crystal; symmetry; system; measured; theory; atomic volume [Å³/atom]
Re1 Ta2 W1; P4/mmm; -; -; r²SCAN; 16
Bi1 S1; P3̄m1; -; -; vdW-DF-cx; 27
hexagonal Bi2Ge2Te5; P-3m1; -; -; r2SCAN+rVV10; 31
Na1 Pd2 Te3; R3m; -; -; r²SCAN; 25
H2 P1 Pd6; P2₁/m; -; -; r²SCAN; 12
F3 Li7 O6 V2; C2/m; -; -; r2SCAN+U; 8
Al3 Ga1 Se6; P6; -; -; r²SCAN; 51
As2 Sn3; R3̄m; -; -; optB86b-vdW; 26
N4 Nb1 Sc2 Zr1; R3̄m; -; -; r²SCAN; 11
N7 Sc8; P4₃32; -; -; r²SCAN; 12
ZnBe3Se4; P-43m; -; -; HSE; 19
Ge1 O5 Sc2; C2/c; -; volume = 12.69 Å³/atom (diffraction); r²SCAN; 13
Cr1 Ga2 V1; Fm3̄m; -; -; r²SCAN; 15
K1 N2 Nb1; I4̄2d; -; -; SCAN; 18
RbTe2; I4/mmm; -; -; r2SCAN+rVV10; 40
O6 Pb2 Ti1 V1; Pmm2; -; -; r2SCAN+U; 13
B1 Ge1 Na1 O3; P6₃; -; -; HSE; 18
Pb1 S2 Sn1; P2₁/m; -; -; r2SCAN+rVV10; 25
C40 CrSi₂; -; -; volume = 12.02 Å³/atom (diffraction); r²SCAN; 12
Cl1 O1 Sb1; R3̄; -; Cl1 O1 Sb1 (P21/c): volume = 22.66 Å³/atom (diffraction); optB88-vdW; 24
Cr2 O7 P2; C2/c; -; -; r2SCAN+U; 12
Bi2 Na1 Zn2; P3̄m1; -; -; r2SCAN+rVV10; 27
ScMgB4; P6/mmm; -; -; r²SCAN; 10
hcp Ag; P63/mmc; -; volume = 17.81 Å³/atom (diffraction); r²SCAN; 17
Hg1 Mg4 S5; I4/m; -; -; r²SCAN; 18
O5 Ta1 V1; P4/n; -; O5 Ta1 V1 (Pnma): volume = 16.19 Å³/atom (diffraction); r2SCAN+U; 13
Ca1 Hf1 N3 Zr1; C2/m; -; -; GGA-PBEsol; 12
O8 Se3 Ti1; Ia3̄; -; -; r2SCAN+rVV10; 13
CuBeSi3; P3m1; no spin; -; r²SCAN; 16
Ge2 O6 Ti1; P4₂/mnm; -; -; r2SCAN+U; 10
O4 Si1 Ti1; Cmc2₁; -; -; r²SCAN; 11
C1 Ca1 O3 Y3; Pm3̄m; -; -; r²SCAN; 14